Computed values

[mBJ] orthorhombic cadmium diphosphide, +1.2% isotropic strain within the (001) plane: theoretical band gap = 2.06 eV [experimental value: unstrained CdP2 (phase not stated): band gap 2.02 eV]
[r²SCAN+SOC] CdZn2WAs4 in I-42m: theoretical band gap = 0.00 eV
[PBEsol] CaMgTe2 in R-3m, -1.2% isotropic strain within the (0001) plane: theoretical band gap = 1.52 eV
[r²SCAN+D3(BJ)-ATM] Rb5NaSOTe in P4mm: theoretical band gap = 1.37 eV
[HSE06] wurtzite magnesium telluride: theoretical band gap = 3.31 eV [experimental value: band gap 3.49 eV (β, wurtzite, direct)]
[HSE06] SnPbSi2O8 in Cmmm: theoretical band gap = 2.78 eV
[HSE06] ZrNi6Al in P4/mmm, at 4 GPa: theoretical band gap = 0.00 eV
[GW (G0W0@r²SCAN)] wurtzite-derived Mg2SbN3: theoretical band gap = 2.98 eV
[TM] ordered PbSi1.5Ge0.5C2 in I-4m2: theoretical band gap = 0.00 eV
[LDA] titanite-type CaGe2O5 in C2/c: theoretical band gap = 2.72 eV
[evGW0@PBEsol] ordered Sn0.25Ge0.75Se in Pm: theoretical band gap = 1.10 eV
[HSE06] nickel monosilicide (NiSi) in P2_13, keeping the NiGe lattice: theoretical band gap = 0.00 eV [experimental value: unstrained NiSi (Pnma): band gap 0 eV (a metal, no gap)]
[HSE03] GaIn3As4 in Pmn21: theoretical band gap = 0.40 eV [experimental value: In0.75Ga0.25As (alloy, F-43m): band gap 0.57 eV (12 K, band-to-band photoluminescence peak)]
[HLE16] InGa3Al2N6 in P-4m2: theoretical band gap = 2.21 eV
[HSE06] Ta2Nb3V in R-3m: theoretical band gap = 0.00 eV
[HSE06] Ge2Si in Imm2, -1.5% uniaxial strain along [001]: theoretical band gap = 0.84 eV
[HSEsol+SOC] BaAsF in Cmcm, -2% biaxial strain in the (001) plane: theoretical band gap = 0.00 eV
[BEEF-vdW] Cu2MgSiO4 in C2/m: theoretical band gap = 1.41 eV
[MS-PBEl] trigonal Cs3Bi2Cl9 in P-3m1: theoretical band gap = 3.47 eV [experimental value: Cs3Bi2Cl9 (Pnma): optical gap 3.28 eV (the energy of the exciton peak, at room temperature, by spectroscopic ellipsometry, on a single crystal)]
[MN15] AgCNS in C2/c, at 12 GPa: theoretical band gap = 4.43 eV [experimental value: AgCNS (C2/c): band gap 3.4 eV (powder, nanostructure, diffuse reflectance)]
[r2SCAN] ScCa2BiO6 in R3, +3.38% shear, axes [0001] and [11-20]: theoretical band gap = 2.77 eV
[HSE06+D3(BJ)] PtTe in R-3m, -2.4% strain applied along the [1-100] axis: theoretical band gap = 0.00 eV [experimental value: unstrained PtTe (R-3m): band gap 0 eV (a metal, no gap)]
[DD-r²SCANH+SOC] Y3GaO6 in Cmc2_1, at 12 GPa: theoretical band gap = 6.91 eV [experimental value: Y3GaO6 (Cmc21) at ambient pressure: band gap 5.49 eV (powder, UV-visible absorption)]
[MGGAC] MgCN2 in P63/mmc: theoretical band gap = 4.60 eV
[TASK] LiPbNO in R3m, on the lattice of LiGeNO: theoretical band gap = 0.68 eV
[r2SCAN] silver tantalate (AgTaO3) in C2/m, +0.8% isotropic strain within the (010) plane: theoretical band gap = 2.17 eV
[HSE06] HfSi3C4 in R3m: theoretical band gap = 1.96 eV
[HSEsol] Fe3Se in Cmcm: theoretical band gap = 0.00 eV
[PBEsol] W3Pt6Co2Cu in Cmmm: theoretical band gap = 0.00 eV
[LDA] Ti4Ga3Hg in I4/mmm: theoretical band gap = 0.00 eV
[TASK] W3Te5Se in Cm: theoretical band gap = 1.26 eV
[HSE06] Mg2Zn5Se7 in R3m: theoretical band gap = 2.59 eV